Calculated properties

- CoSi (cobalt monosilicide) (Pnma, No. 62): HSE12 mean atomic volume 11 Å³ per atom
- B2AsP (Pmc21): r²SCAN mean atomic volume 13 Å³ per atom
- ordered Ta$_{0.5}$Nb$_{0.5}$ (R$\bar{3}$m, No. 166): SevenNet-l3i5 (machine-learned potential) mean atomic volume 19 Å³ per atom
- hcp titanium: r²SCAN mean atomic volume 17 Å³ per atom; vs measured: volume = 17.66 Å³/atom (diffraction)
- MoPdCoNiGe2 (P4mm), SL with (m, n) = (1, 1): r²SCAN mean atomic volume 14 Å³ per atom
- Ti$_{3}$V$_{3}$MoFe (R3, No. 146), periodic 1/1 multilayer: GGA-PBEsol mean atomic volume 14 Å³ per atom
- CoNiIr4Si4 (P-3m1), 2 + 2 superlattice: AM05 mean atomic volume 13 Å³ per atom
- HfLi2AgAuHg (Pc), 2 + 2 superlattice: r²SCAN mean atomic volume 18 Å³ per atom
- HfSnTe4 (P3m1, No. 156), SL with (m, n) = (2, 2): r²SCAN mean atomic volume 34 Å³ per atom
- scheelite calcium tungsten oxide: GGA-PBEsol mean atomic volume 13 Å³ per atom; vs measured: volume = 13.03 Å³/atom (diffraction)
- WMoAsPBr2 (P3m1), SL with (m, n) = (1, 1): SevenNet-0+D3(BJ) (machine-learned potential) (remark: doubtful: it relaxed to a cell whose proportions differ from the given one's by over 8%) mean atomic volume 21 Å³ per atom
- Pd$_{3}$Cu$_{2}$ (R$\bar{3}$m, No. 166): EAM (force field) mean atomic volume 14 Å³ per atom
- Cs2NiRhS4 (P2/c), 2 + 2 superlattice: r²SCAN mean atomic volume 22 Å³ per atom
- LaYScGaC (Pmmm), 1 + 1 superlattice: r²SCAN mean atomic volume 23 Å³ per atom
- TiTcPdAl (F$\bar{4}$3m, No. 216): PET-OMat-S (machine-learned potential) mean atomic volume 15 Å³ per atom
- Pb4Cd2Se3S3 (Pmmn), 2 + 2 superlattice: HSE06 mean atomic volume 26 Å³ per atom